Computed values

Experiment gives GaSb (F-43m) a formation enthalpy of -41.9 kJ/mol.
Q: What does RPA give for GaSb (at the r2SCAN+rVV10 geometry)?
A: The E_f is -0.24 eV per atom.

Task: estimate the r2SCANh result for C1b NiMnSb.
Answer: E_f -0.43 eV per atom

When PbB4O7 (Pmn21) is measured, the formation enthalpy is -2858 kJ/mol (298 K).
Q: What does PET-MAD (a learned potential that was trained on r2SCAN), at its own relaxed structure and not DFT's give for PbB4O7 in Pmn2_1?
A: The E_f is -2.44 eV per atom.

Task: estimate the r2SCAN+rVV10 result for hexagonal Mn3Ge in P6_3/mmc.
Answer: E_f -0.14 eV per atom